Simulation summary

Calculations on Y3ScO6 [P3m1] with SevenNet-0 (machine-learned potential) yield a formation energy of -3.48 eV per atom.

With PET-OMAD-S (machine-learned potential), we obtain for AuPd4 [R-3m] a G<sub>H</sub> of 37.08 GPa, a VRH-averaged elastic modulus E of 104.2 GPa, an elastic tensor component C<sub>11</sub> of 249.4 GPa, an elastic tensor component C<sub>12</sub> of 160.2 GPa, an elastic tensor component C<sub>13</sub> of 143.4 GPa and an elastic tensor component C<sub>33</sub> of 267.6 GPa.

Calculations on WVO4 [Pmn21] (+3% biaxial strain in the (010) plane, other dimensions held) with DFT-PBE yield a mean NN distance of 1.948 Å, a shortest bond length from V to its first coordination sphere of 1.929 Å and a longest V bond length in the first coordination shell of 2.124 Å.

Calculations on Sn<sub>4</sub>Ge<sub>7</sub>Si [P3m1] with GFN1-xTB (tight binding) yield a G<sub>H</sub> of 17.12 GPa, a VRH-averaged elastic modulus E of 46.96 GPa, an elastic tensor component C<sub>11</sub> of 79.72 GPa, an elastic tensor component C<sub>12</sub> of 49.29 GPa, an elastic tensor component C<sub>13</sub> of 45.81 GPa and an elastic tensor component C<sub>33</sub> of 113.6 GPa.

With PBE+U, we obtain for EuZrSe<sub>3</sub> [Pnma] a largest local magnetic moment (spin contribution) of 6.730 μ_B.

Calculations on CdBe<sub>2</sub>Te<sub>3</sub> [C222] with DFT-PBEsol yield a mass per unit volume of 6.106 g/cm³, a mean NN distance of 2.531 Å, a lattice parameter a of 3.968 Å, a lattice parameter b of 7.458 Å, a c-axis length of 9.434 Å and an average nearest-neighbor distance at the 4-coordinate Be site of 2.501 Å.

With EAM (force field), we obtain for W<sub>3</sub>Ag [P2/m] (remark: without LO-TO splitting) a top zone-centre optical mode of 220 cm^-1.

Calculations on YLuV<sub>2</sub>O<sub>8</sub> [I-4m2] (biaxially strained by +1% in the (001) plane) with DFT-PBE yield an ε<sub>zz</sub> (z normal to the (001) plane) of -0.548 %.

In the lab, SrSnO3 (Pnma) at ambient pressure shows a volume of 13.07 Å³/atom (diffraction). With SCAN, we obtain for cubic perovskite strontium tin oxide (4 GPa) an average volume per atom of 13.1 Å^3/atom.

Calculations on TaNb<sub>2</sub>N<sub>3</sub> [P-6m2] with DFT-PBE yield an average volume per atom of 10.9 Å^3/atom.

Calculations on GaAlP<sub>2</sub> [P3m1] (2 GPa) with DFT-PBEsol yield a lowest optical-branch frequency at the BZ center (negative for an imaginary mode) of 83.18 cm^-1 and a mean electronic dielectric constant ε<sub>∞</sub> of 9.400.

With DFT-r2SCAN, we obtain for diruthenium phosphide [Pnma] ((001)-plane biaxial strain: +1%, cell clamped out of plane) a density of states N(E) averaged over approximately E<sub>F</sub> ± 0.4 eV of 0.852 states/eV per atom.

Calculations on rocksalt rubidium bromide [Fm-3m] (-3% strain along [001], no Poisson relaxation) with PBE+D3(BJ) yield a hole effective mass (harmonic mean over directions) of 1.250 m0, an E<sub>strain</sub> of 6.178 meV per atom and a uniaxial stress σ (positive in tension) of -1.370 GPa.

Calculations on Co<sub>4</sub>PtGe [P-6m2] with MACE-MPA-0 (machine-learned potential) yield a bulk elastic modulus of 209 GPa.

With PBE0@PBE, we obtain for tungsten(IV) oxide [R3m] a calculated lowest direct band-gap energy E<sub>dir</sub> of 2.879 eV.

Calculations on Al2Ga2P3As [Pm] (-1.6% uniaxial strain along [100]) with HSE06@PBE yield a calculated lowest direct band-gap energy E<sub>dir</sub> of 2.087 eV.

With PBE+D4, we obtain for a 2D sheet of Ga<sub>2</sub>SeS (remark: doubtful) an electron affinity of 3.82 eV.

Calculations on SnWO<sub>5</sub> [Pm] (-3.6% strain along [001], no Poisson relaxation) with DFT-PBEsol (remark: doubtful: the gap is so narrow that the bands may be inverted) yield an electron effective mass m* of 0.50 m0.

Calculations on HfTi3O8 [Cmmm] (+1.5% biaxial strain in the (100) plane) with DFT-r2SCAN (remark: doubtful) yield an electron effective mass m* of 1.14 m0.

With DFT-PBEsol, we obtain for KBiSn2O6 [P4/mmm] an electron effective mass m* of 0.35 m0.

Measurements on CuSe (klockmannite, P63/mmc) find a density of 6.12 g/cm³ (calculated from X-ray cell). Calculations on CuSe [P63mc] with PBE+D3(BJ) yield a mass per unit volume of 5.932 g/cm³, a mean NN distance of 2.343 Å, a lattice parameter a of 3.732 Å, a c-axis length of 6.615 Å and a min. NN distance for Cu of 2.343 Å.

With DFT-r2SCAN, we obtain for MgPb<sub>2</sub>TeO<sub>6</sub> [Fm-3m] ((001)-plane biaxial strain: +1.5%, cell clamped out of plane) a mean NN distance of 2.127 Å, a shortest bond length from Te to its first coordination sphere of 1.924 Å and a longest Te bond length in the first coordination shell of 1.934 Å.

With PW91, we obtain for pyrargyrite silver orthothioantimonite (0.5 GPa) a calculated lowest direct band-gap energy E<sub>dir</sub> of 1.448 eV.

Calculations on MnFe<sub>2</sub>Co [Pmmm] (-2.25% strain along [100], no Poisson relaxation) with DFT-PBEsol yield a density of states N(E) averaged over approximately E<sub>F</sub> ± 0.2 eV of 0.928 states/eV per atom, a mean Fermi speed of 2.595 10⁵ m/s, a degree of spin polarisation around E<sub>F</sub> of 54.47 %, a largest local magnetic moment (spin contribution) of 2.474 μ_B, an E<sub>strain</sub> of 5.616 meV per atom and a uniaxial stress σ (positive in tension) of -7.698 GPa.

Calculations on WCo<sub>3</sub>PtNi<sub>3</sub> [P-4m2] (-2% uniaxial strain parallel to [110]) with EAM (force field) yield an E<sub>strain</sub> of 1.507 meV per atom and a uniaxial stress σ (positive in tension) of -2.230 GPa.

With DFT-PBE, we obtain for Ge2Si [C2/m] (at 2 GPa) a lattice parameter a of 13.15 Å, a lattice parameter b of 3.972 Å, a c-axis length of 5.607 Å, a mass per unit volume of 4.346 g/cm³, a mean NN distance of 2.391 Å and a shortest bond length from Si to its first coordination sphere of 2.348 Å.

Calculations on CoCuSbP [P3m1] ((11-20)-plane biaxial strain: +2%, cell clamped out of plane) with DFT (LDA) yield a density of states N(E) averaged over approximately E<sub>F</sub> ± 0.2 eV of 0.531 states/eV per atom, a mean Fermi speed of 5.012 10⁵ m/s, an E<sub>strain</sub> of 9.884 meV per atom and an avg. in-plane stress (+ = tension) of 5.000 GPa.

Calculations on AlTaO4 [I-4m2] (on the lattice of ScTaO4) with DFT-HSE06 yield a calculated lowest direct band-gap energy E<sub>dir</sub> of 3.880 eV.

Calculations on BaCd<sub>2</sub>P<sub>2</sub> [P-3m1] (biaxially strained by +1.6% in the (0001) plane) with DFT (LDA) yield an average volume per atom of 24.5 Å^3/atom.

With DFT-PBEsol, we obtain for In3GaP4 [Pmmm] (at 4.5 GPa) a longest P bond length in the first coordination shell of 2.643 Å and a volume strain ε<sub>V</sub> of -6.716 %.

With rev-vdW-DF2, we obtain for GeHf2N4 [R3m] a formation energy of -1.27 eV per atom.

Calculations on Cu3Au-type TiPt<sub>3</sub> with DFT-PBEsol yield a mean Fermi speed of 2.774 10⁵ m/s, a G<sub>H</sub> of 125.2 GPa, a VRH-averaged elastic modulus E of 324.9 GPa, an elastic tensor component C<sub>11</sub> of 387.9 GPa, an elastic tensor component C<sub>12</sub> of 208.0 GPa and an elastic tensor component C<sub>44</sub> of 156.2 GPa.